Within optB88-vdW, AuI (#138) is found to have a calculated direct band gap of 1.324 eV. cubic K3Bi (Fm-3m) (+1% uniaxial strain along [110]) was studied in rev-vdW-DF2, where its calculated direct band gap equals 0.187 eV. CdZn2O3 (#36) (same cell size and shape as MgZn2O3) was studied in DFT (PBE), where its calculated direct band gap equals 0.277 eV. ordered Mg0.75Zn0.25O (#65) (-2.4% strain along the [010] axis, no transverse cell relaxation) was studied in HSE06@PBE, where its calculated direct band gap equals 5.235 eV. half-Heusler ScNiBi (F-43m) (-1.6% biaxial strain in the (001) plane) was studied in GW (G₀W₀@PBE), where its calculated direct band gap equals 0.914 eV. As measured, PbSe (Fm-3m) has a smallest direct gap of 0.29 eV (rocksalt, 300 K, direct). rock-salt PbSe was studied in HSE03, where its calculated direct band gap equals 0.549 eV. Within HSE06 hybrid DFT, tetragonal SrZrO3 is found to have a calculated direct band gap of 5.235 eV. Mg2TiGeO6 (#146) was studied in GW (G₀W₀@PBEsol), where its calculated direct band gap equals 5.629 eV. In experiments on unstrained SiO2 (P42/mnm), the optical gap is 8.75 eV (single crystal, 290 K, optical absorption threshold). Within r2SCAN+D3(BJ), α-quartz SiO2 (P3221) (+0.75% biaxial strain in the (11-20) plane) is found to have a calculated direct band gap of 6.771 eV. Within HSE06@PBE, PbB2GeO6 (#148) ((0001) biaxial strain, ε = +3%) is found to have a calculated direct band gap of 5.378 eV. Within r2SCAN meta-GGA, an atomically thin sheet of ordered InSe0.75S0.25 (biaxial strain ε_∥ = +0.8%) is found to have a calculated direct band gap of 1.919 eV. Within DFT (PBE), ordered BiIn0.5Ga0.5O3 (#187) is found to have a calculated direct band gap of 1.925 eV. Within HSE06 hybrid DFT, ordered W0.5Mo0.5O2 (#187) (-1% [1-100] uniaxial strain) is found to have a calculated direct band gap of 2.024 eV. ordered Si0.5Ge0.5 (#160) was studied in DFT-LDA, where its calculated direct band gap equals 0.843 eV. ordered In0.5Ga0.25Al0.25N (#4) (sheared by +4.5% between the [100] and [010] axes) was studied in HSE06 hybrid DFT, where its calculated direct band gap equals 1.895 eV. vacancy-ordered double perovskite Cs2PbCl6 was studied in RPBE, where its calculated direct band gap equals 1.084 eV. Within DFT (PBE), an atomically thin sheet of ScSbI6 is found to have a calculated direct band gap of 2.239 eV. Within DFT (PBEsol), an atomically thin sheet of SnHgSe2 is found to have a calculated direct band gap of 1.415 eV. Within DFT (PBE), ordered Ge2.5Sn0.5N4 (#82) is found to have a calculated direct band gap of 1.135 eV. Y2AlBN4 (#8) (P = 2.5 GPa) was studied in PBE0@PBE, where its calculated direct band gap equals 4.074 eV. Within r2SCAN meta-GGA, TaNbO5 (Pm) (+2.4% biaxial strain in the (001) plane) is found to have a calculated direct band gap of 2.422 eV. Experimentally, In0.75Ga0.25P (P63mc) has a band gap of 1.6 eV (nanostructure, 10 K, photoluminescence assigned to band-to-band emission). Within r2SCAN meta-GGA, ordered In0.75Ga0.25P (#25) ((001) in-plane biaxial strain of +3%, no out-of-plane cell relaxation) is found to have a calculated direct band gap of 0.876 eV. GeSi2 (#8) (-2% [100] uniaxial strain) was studied in GFN1-xTB (tight binding), where its calculated direct band gap equals 0.386 eV. Ba3SrNb2O9 (#164) ((0001) biaxial strain, ε = -1.5%) was studied in DFT (PBE), where its calculated direct band gap equals 3.043 eV.